Compound & Space group & experiment & Theory & Result \\
\hline
β′-Ni$_2$TiAl & - & - & optB86b-vdW & cell volume per atom 12.6 Å³/atom \\
anglesite (PbSO4) & Pnma & a = 8.48 Å (synchrotron powder XRD, on the paper's own axes) & r2SCAN meta-GGA & cell parameter a 8.450 Å; lattice parameter b 5.421 Å; cell parameter along the c axis 6.978 Å \\